Calculated properties

Calculations on B1 magnesium sulfide with MS2 yield a harmonic mean of the directional hole effective masses of 0.533 m_0.
With r2SCAN, we obtain for MgZnO2 (No. 123) (+3% shear deformation between [001] and [100]) (remark: doubtful) a harmonic mean of the directional hole effective masses of 0.765 m_0.
With PBEsol+D3(BJ), we obtain for rocksalt strontium oxide (No. 225) (under biaxial strain of +1% in the (111) plane) a harmonic mean of the directional hole effective masses of 0.813 m_0, a total energy per atom referenced to zero strain of 1.847 meV/atom and an average in-plane stress (tensile positive) of 1.867 GPa.
With PBEsol, we obtain for zincblende zinc oxide (at 3 GPa) a harmonic mean of the directional hole effective masses of 0.360 m_0, a shear modulus (VRH average) of 36.16 GPa, a VRH Young's modulus of 100.9 GPa, a stiffness matrix element C11 of 182.6 GPa and a stiffness matrix element C12 of 148.9 GPa. Experimentally, ZnO (P63mc) at ambient pressure has a Young's modulus of 119 GPa (ceramic, 298 K, 0.5% porosity). Experimentally, ZnO (wurtzite, P63mc) at ambient pressure has a hole mass of 0.59 m_e and a shear modulus of 45 GPa.
With AM05, we obtain for ScAgSe2 (No. 164) (+1.5% biaxial (0001) strain at constant perpendicular cell length) a harmonic mean of the directional hole effective masses of 0.251 m_0, a total energy per atom referenced to zero strain of 4.650 meV/atom and an average in-plane stress (tensile positive) of 2.264 GPa.
With revTPSS, we obtain for Ga2AlP2N (No. 119) a harmonic mean of the directional hole effective masses of 0.272 m_0.
Calculations on O3-NaCoO2 (R-3m) (+1% biaxial strain in the (0001) plane) with mBJ (remark: doubtful) yield a harmonic mean of the directional hole effective masses of 3.617 m_0.
Calculations on HfSiC2 (No. 156) with GLLB-SC yield a harmonic mean of the directional hole effective masses of 1.997 m_0.
Calculations on sphalerite zinc telluride (at 1 GPa) with WC yield a harmonic mean of the directional hole effective masses of 0.184 m_0. Measurements on ZnTe (F-43m) at ambient pressure find a hole mass of 0.65 m_e (298 K).
Calculations on C (Fd-3m) (-2% biaxial strain in the (001) plane) with LDA yield a harmonic mean of the directional hole effective masses of 0.333 m_0, a total energy per atom referenced to zero strain of 17.77 meV/atom and an average in-plane stress (tensile positive) of -26.01 GPa. When C (diamond, Fd-3m) is measured, the hole mass is 1.1 m_e (single crystal, effective mass from Hall data, natural p-type, Hall measurements).
With PBE, we obtain for AgZnPS4 (No. 82) a harmonic mean of the directional hole effective masses of 0.739 m_0.
With PBE+D3(BJ), we obtain for B2PSb (No. 160) (uniaxial [0001] strain of +3%, laterally clamped) (remark: doubtful: the gap is so narrow that the bands may be inverted) a harmonic mean of the directional hole effective masses of 0.265 m_0.
With PBEsol, we obtain for ScYGaN3 (No. 156) (fixed ScInGaN3 cell) a harmonic mean of the directional hole effective masses of 0.597 m_0.
Calculations on cubic BAs (F-43m) (+3% biaxial strain in the (001) plane) with r2SCAN yield a harmonic mean of the directional hole effective masses of 0.202 m_0, a total energy per atom referenced to zero strain of 22.91 meV/atom and an average in-plane stress (tensile positive) of 8.772 GPa.
Calculations on LaYO3 (lanthanum yttrium oxide) (No. 156) (at 6 GPa) with PBE yield a harmonic mean of the directional hole effective masses of 1.097 m_0.
Calculations on BaCu2Se2 (No. 139) with PBEsol (remark: doubtful: the gap is so narrow that the bands may be inverted) yield a harmonic mean of the directional hole effective masses of 0.322 m_0.
With r2SCAN, we obtain for BeWO4 (beryllium tungstate) (No. 216) (remark: doubtful) a harmonic mean of the directional hole effective masses of 2.326 m_0.
With r2SCAN, we obtain for chalcopyrite-type LiPN2 (at 10 GPa) a harmonic mean of the directional hole effective masses of 1.231 m_0.
With PBE, we obtain for antiperovskite Ca3NSb (-3% biaxial (111) strain at constant perpendicular cell length) (remark: doubtful: the gap is so narrow that the bands may be inverted) a harmonic mean of the directional hole effective masses of 0.118 m_0.
Calculations on Sr4Cl7F (No. 215) with PBEsol (remark: doubtful) yield a harmonic mean of the directional hole effective masses of 1.191 m_0.
With WC, we obtain for MgAgAs-type LuNiSb (remark: doubtful: the gap is so narrow that the bands may be inverted) a harmonic mean of the directional hole effective masses of 0.238 m_0. Experiment gives it a hole mass of 1.2 m_e (300 K, density-of-states mass).
With PBE, we obtain for calcite (calcium carbonate) a harmonic mean of the directional hole effective masses of 2.568 m_0.
With LDA+SOC, we obtain for antifluorite lithium telluride a harmonic mean of the directional hole effective masses of 0.395 m_0.
Calculations on α-lithium aluminate (under biaxial strain of -0.8% in the (11-20) plane) with PBE (remark: doubtful) yield a harmonic mean of the directional hole effective masses of 1.646 m_0.
With PBEsol, we obtain for zinc-blende GaP (F-43m) (at 2 GPa) a harmonic mean of the directional hole effective masses of 0.213 m_0, a shear modulus (VRH average) of 53.53 GPa, a VRH Young's modulus of 134.8 GPa, a stiffness matrix element C11 of 143.0 GPa and a stiffness matrix element C12 of 68.64 GPa. In experiments on GaP (F-43m) at ambient pressure, the hole mass is 0.6 m_e (single value), the shear modulus is 56.5 GPa, the Young's modulus is 142 GPa and the C11 is 141 GPa. In experiments on GaP (cubic, F-43m) at ambient pressure, the C12 is 62.5 GPa (single crystal).
With WC, we obtain for alpha-beryllium oxide a harmonic mean of the directional hole effective masses of 0.897 m_0.
With PBEsol, we obtain for CdPbSe2 (No. 115) a harmonic mean of the directional hole effective masses of 0.635 m_0.
With GLLB-SC, we obtain for AlBP2 (R3m) a harmonic mean of the directional hole effective masses of 0.371 m_0.
With PBEsol, we obtain for zincblende zinc selenide a harmonic mean of the directional hole effective masses of 0.218 m_0, a shear modulus (VRH average) of 28.72 GPa, a VRH Young's modulus of 75.23 GPa, a stiffness matrix element C11 of 89.62 GPa and a stiffness matrix element C12 of 54.05 GPa. Experimentally, it has a hole mass of 0.6 m_e (zincblende, 300 K), a shear modulus of 29.1 GPa, a Young's modulus of 67 GPa (zincblende), a C11 of 82.8 GPa and a C12 of 48.8 GPa (cubic ZnS structure).
Calculations on In3GaAs4 (No. 115) (fixed In3GaP4 cell) with PBEsol (remark: doubtful: the gap is so narrow that the bands may be inverted) yield a harmonic mean of the directional hole effective masses of 0.055 m_0.
Calculations on GaBNP (No. 156) (+3% biaxial (0001) strain at constant perpendicular cell length) with r2SCAN yield a harmonic mean of the directional hole effective masses of 0.373 m_0, a total energy per atom referenced to zero strain of 27.46 meV/atom and an average in-plane stress (tensile positive) of 11.62 GPa.
Calculations on K2Li2TeS (No. 74) with PBEsol (remark: doubtful) yield a harmonic mean of the directional hole effective masses of 1.021 m_0.